* tetragonal tricalcium aluminate (Ca3Al2O6) in I4/mmm, tetragonal: an estimate of Ce³⁺'s light (PBEsol ΔSCF and a learned potential's force constants, scaled to measurement) estimated Eem (Ce³⁺, 5d→4f) 1.51 eV